Computed values

Q: What does r2SCAN give for Fe2Ga5 [I4/mmm]?
A: The current spin polarization P (maximized over direction) is 0.0 %, the largest altermagnetic splitting between spin-up and spin-down bands is 0.00 eV, the average altermagnetic spin splitting is 0.000 eV and the energy of the lowest non-altermagnetic order relative to the lowest altermagnetic order is -170.3 meV per magnetic atom.

Q: What does r2SCAN give for Ni [Fm-3m] (no spin)?
A: The heat of formation is 0.12 eV per atom.

Q: What does PBE give for La2ScRh3 [R-3m]?
A: The atomic volume is 20.8 Å3/atom.

Task: estimate the HSE06 result for NaNiF2 [P4/mmm].
Answer: calculated direct gap E_g^dir 2.13 eV

Task: estimate the r2SCAN+rVV10 result for Ag3Au2In5Se10 [C2].
Answer: total magnetic moment per atom 0.00 Bohr magnetons per atom

Q: What does r2SCAN+rVV10 give for LiAl2Br6Cl [P21]?
A: The bulk modulus B_0 is 10 GPa.

Task: estimate the vdW-DF3-opt2 result for tetragonal bismuth(III) oxybromide [P4/nmm].
Answer: calculated density 8.02 g/cm³ and energy above the lowest-energy combination of other phases -94 meV atom⁻¹
Experimentally, it has a density of 8.082 g/cm³ (tetragonal, 288 K).

Task: estimate the PBEsol+DMFT at 600 K with U = 6.8 eV, paramagnetic result for BeCoCl4 [I-4] (u: 6.8, double counting: following, kelvin: 600).
Answer: DMFT gap in the paramagnetic phase 4.1 eV, DMFT long-time local moment along one axis in the paramagnetic state, maximum over sites 2.9 μ_B and largest equal-time local moment along one axis in DMFT 2.89 μ_B

Q: What does r2SCAN+U give for HgBeCrF4 [P4/n]?
A: The maximum local moment m_max is 2.94 μ_B, the magnetisation μ_0M is 0.00 T and the energy advantage of parallel spin alignment over the best alternative arrangement is -85 meV per magnetic atom.

Q: What does HSE06 give for LiAlSi2N4 [Pc]?
A: The calculated band gap is 5.99 eV.

Task: estimate the PBE result for TlAgSe [P4/nmm] (no spin).
Answer: atomic volume 26.7 Å3/atom
Measurements on TlAgSe (Pnma) find a volume of 25.11 Å³/atom (diffraction).

Task: estimate the r2SCAN result for Ti5SiSb2 [I4/mcm].
Answer: heat of formation -0.70 eV per atom

Q: What does r2SCAN+U give for MnFe2GeO6 [R-3]?
A: The atomic volume is 10.3 Å3/atom.

Q: What does r2SCANh give for LiLa3SnS7 [P63]?
A: The heat of formation is -1.97 eV per atom.

Q: What does r2SCAN+U give for CoThI5Br [P1] (remark: the magnetic order is undecided)?
A: The total magnetic moment per atom is 0.00 Bohr magnetons per atom.

Task: estimate the r2SCAN result for LiCa4SnGe2 [I4/mcm].
Answer: total magnetic moment per atom 0.06 Bohr magnetons per atom

Task: estimate the r2SCAN result for ScRuB2 [Pnma].
Answer: heat of formation -0.76 eV per atom

Q: What does r2SCAN+U give for CoSiO3 (cobalt(II) metasilicate) [R-3]?
A: The total magnetic moment per atom is 0.00 Bohr magnetons per atom.

Q: What does r2SCAN give for LiV2O4 [Cm]?
A: The calculated density is 4.00 g/cm³ and the energy of cohesion is 5.74 eV per atom.

Q: What does r2SCAN give for CuFeSe2 [P-42m]?
A: The maximum local moment m_max is 3.38 μ_B, the magnetisation μ_0M is 0.00 T and the energy advantage of parallel spin alignment over the best alternative arrangement is -418 meV per magnetic atom.

Task: estimate the r2SCAN result for Hg4S3 [Pm-3n].
Answer: heat of formation -0.11 eV per atom

Q: What does r2SCAN0 give for clinoenstatite (magnesium metasilicate) [P21/c]?
A: The calculated direct gap E_g^dir is 8.11 eV, the calculated density is 3.27 g/cm³ and the energy above the lowest-energy combination of other phases is -6 meV atom⁻¹.
Experimentally, it has a density of 3.19 g/cm³ (clinoenstatite, specific gravity). Experimentally, MgSiO3 (enstatite, Pbca) has a band gap of 8.8 eV (300 K, normal-incidence specular reflectance).

Q: What does r2SCAN give for GdTiNbN4 [Amm2]?
A: The bulk modulus B_0 is 219 GPa.

Q: What does r2SCAN give for K2Y4Cu4Se9 [C2/m]?
A: The heat of formation is -1.51 eV per atom.

Q: What does r2SCAN give for CuSi2P3 [Cc]?
A: The heat of formation is -0.27 eV per atom.

Q: What does HSE06 give for CsPdF3 [R-3m]?
A: The heat of formation is -2.01 eV per atom.

Q: What does an optimally tuned hybrid with spin-orbit coupling give for BaCuSF (barium copper sulfide fluoride) [P4/nmm]?
A: The calculated band gap is 3.33 eV.
In experiments on BaCuSF (P4/nmm), the band gap is 3.2 eV (P4/nmm, 298 K, bulk, undoped).

Task: estimate the r2SCAN result for Fe5Co3 [P4/mbm].
Answer: maximum local moment m_max 3.04 μ_B, magnetisation μ_0M 2.45 T, magnitude of the spin polarisation of the Fermi-level density of states 3 % and energy advantage of parallel spin alignment over the best alternative arrangement 107 meV per magnetic atom

Q: What does r2SCAN give for ScCoC2 [Amm2]?
A: The bulk modulus B_0 is 194 GPa.

Q: What does r2SCAN+U give for RbLaO2 [R-3m]?
A: The total magnetic moment per atom is 0.00 Bohr magnetons per atom.

Task: estimate the PBE result for LiYTe2 [Fm-3m].
Answer: heat of formation -1.02 eV per atom

Task: estimate the PBEsol result for NaRh2O4H [P-3m1].
Answer: atomic volume 9.9 Å3/atom